{"compound": "InMg₅Ni", "space_group": "P4/mmm", "method": "PBEsol", "C33 [GPa]": 74.33, "C44 [GPa]": 35.92, "Poisson's ratio ν_H in the Hill approximation": 0.251, "isotropic aggregate V_P [km/s]": 5.143, "polycrystalline shear wave velocity [km/s]": 2.964, "θ_D from elastic constants [K]": 359.9}
{"compound": "NbPdS₆Ta", "space_group": "Cm", "method": "r2SCAN+rVV10", "volume per atom [A^3/atom]": 19.5}
{"compound": "HfO₆ScTa", "space_group": "P3̄1c", "system": "biaxially strained by -2.25% in the (0001) plane", "method": "HSE06+BSE", "lowest direct exciton binding energy [eV]": 0.569, "photon energy of the first optically allowed exciton resonance [eV]": 4.870, "BSE refractive index at 589 nm": 2.248}
{"compound": "CInN₂Ti₄", "space_group": "P6̄m2", "method": "PBEsol", "ΔH_f [eV per atom]": -1.27}
{"compound": "CaZrSiGeO7", "space_group": "P1", "system": "-2.4% biaxial strain in the (001) plane", "method": "HSE06", "calculated smallest valence-to-conduction band gap at the same k-point [eV]": 6.575, "energy relative to the unstrained structure [meV atom⁻¹]": 11.15, "mean biaxial stress (tension positive) [GPa]": -5.619}
{"compound": "Cd₆S₂Se₃Te", "space_group": "Pm", "system": "under uniaxial strain of -1.6% in the [001] direction", "method": "PBEsol", "m_e* [m₀]": 0.06}
{"compound": "Mg₂OSc₆", "space_group": "Fm3̄m", "method": "r²SCAN", "ΔH_f [eV per atom]": -0.72}
{"compound": "Hf₂P₂PdRu", "space_group": "Ama2", "method": "LDA", "remark": "doubtful: it includes the strain energy of another functional's geometry", "ΔH_f [eV per atom]": -0.83}
{"compound": "S₄Se₂Sn₂Ta", "space_group": "C2/m", "method": "rev-vdW-DF2", "calculated energy band gap [eV]": 0.00}
{"compound": "GeBi2Te4", "space_group": "R-3m", "method": "LDA", "volume per atom [A^3/atom]": 31.0, "measured": "volume 29.61 Å³/atom (diffraction)"}
{"compound": "half-Heusler ErNiSb", "space_group": "F-43m", "system": "+2% biaxial strain in the (110) plane", "method": "HSE12s", "magnetic moment [μ_B/atom]": 1.00}
{"compound": "Ca₂O₄Ta", "space_group": "I4/mmm", "method": "r²SCAN", "volume per atom [A^3/atom]": 13.5}
{"compound": "BaSbY", "space_group": "I4/mmm", "method": "r²SCAN", "density of states within about 0.2 eV of the Fermi energy [states/eV per atom]": 1.295}
{"compound": "AuLi₂S₂Se₂Ta", "space_group": "Fmm2", "method": "r2SCAN+SOC", "calculated energy band gap [eV]": 0.75}
{"compound": "F₆HfNb", "space_group": "Fm3̄m", "method": "SCAN", "remark": "doubtful: it includes the strain energy of another functional's geometry", "ΔH_f [eV per atom]": -3.19}
{"compound": "InGa5P2As4", "space_group": "Pm", "system": "+2.4% biaxial strain in the (001) plane", "method": "PBEsol", "remark": "doubtful: the gap is so narrow that the bands may be inverted", "m_e* [m₀]": 0.03}